Calculated properties

Calculations on CrNiTe2 in R3m with PET-OMat-S (machine-learned potential) yield a softest optical mode frequency at q = 0 (negative if unstable) of 26.29 cm⁻¹. In the lab, unstrained HfO2 (P21/c) shows a highest zone-centre phonon of 773 cm⁻¹ (Raman scattering). Calculations on rutile HfO2 in P42/mnm (-2% biaxial strain in the (001) plane) with DFT-PBE (remark: without LO-TO splitting) yield an ω_max(Γ) of 814 cm⁻¹. With DFT-PBEsol, we obtain for Al3P2As in P3m1 ((0001) plane strained biaxially by -2.4%) a softest optical mode frequency at q = 0 (negative if unstable) of 71.48 cm⁻¹ and a mean electronic dielectric constant ε∞ of 8.672. With PBE+D3(BJ), we obtain for ordered Ta0.75Nb0.25S2 in Imm2 a unit-cell edge length a of 3.297 angstrom, a lattice parameter b of 23.37 angstrom, a c of 5.723 angstrom, a volumetric mass density of 6.722 g/cm3 and a mean nearest-neighbour (NN) spacing of 2.462 angstrom. With GFN1-xTB (tight binding), we obtain for Ga3AlAs4 in Amm2 (+2.25% shear strain between [100] and [010]) (remark: without LO-TO splitting) an ω_max(Γ) of 317 cm⁻¹. With rVV10, we obtain for TiSnS2Se2 in P3m1 ((0001) plane strained biaxially by +0.5%) (remark: without LO-TO splitting) an ω_max(Γ) of 316 cm⁻¹. Calculations on Hf3Si3As8 in C2 with DFT-PBEsol yield an E_f of -0.2 eV per atom. Calculations on NaIO2F2 in Cmcm (+2.4% biaxial strain in the (010) plane) with HSE06@PBE yield a computed smallest direct gap of 6.022 eV. As measured, InSb (F-43m) has a volume of 33.85 Å³/atom (diffraction). Calculations on zinc-blende InSb in F-43m with DFT (r2SCAN) yield an average volume per atom of 35 Å3/atom. With rev-vdW-DF2, we obtain for Sn4C3Ge in P3m1 ((11-20) plane strained biaxially by -3.6%) an average volume per atom of 18 Å3/atom. With DFT-PBEsol, we obtain for NbMo3Si3Ge in Pm a volumetric mass density of 7.414 g/cm3, a mean nearest-neighbour (NN) spacing of 2.513 angstrom, a unit-cell edge length a of 5.357 angstrom, a lattice parameter b of 3.090 angstrom, a c of 7.275 angstrom and a conventional unit cell angle β of 90.07 °. Calculations on K2BiNbO6 in Fm-3m with SevenNet-l3i5 (machine-learned potential) (remark: without LO-TO splitting) yield an ω_max(Γ) of 772 cm⁻¹. With PBE+D3(BJ), we obtain for ReW3S8 in P-6m2 an E_f of -0.8 eV per atom. Calculations on SnPdZr in F-43m ((111) plane strained biaxially by -1.5%) with DFT-PBE (remark: without LO-TO splitting) yield an ω_max(Γ) of 199 cm⁻¹. With PET-OMat-S (machine-learned potential), we obtain for CuTa in Pm-3m (starting from the CsCl-type structure) an E_f of 0.2 eV per atom. With DFT (LDA), we obtain for Ir3Ag2Pt in P4mm a volumetric mass density of 18.53 g/cm3, a mean nearest-neighbour (NN) spacing of 2.699 angstrom, a unit-cell edge length a of 2.730 angstrom, a c of 11.87 angstrom and an Ir-site bond distance averaged over the first neighbor shell of 2.773 angstrom.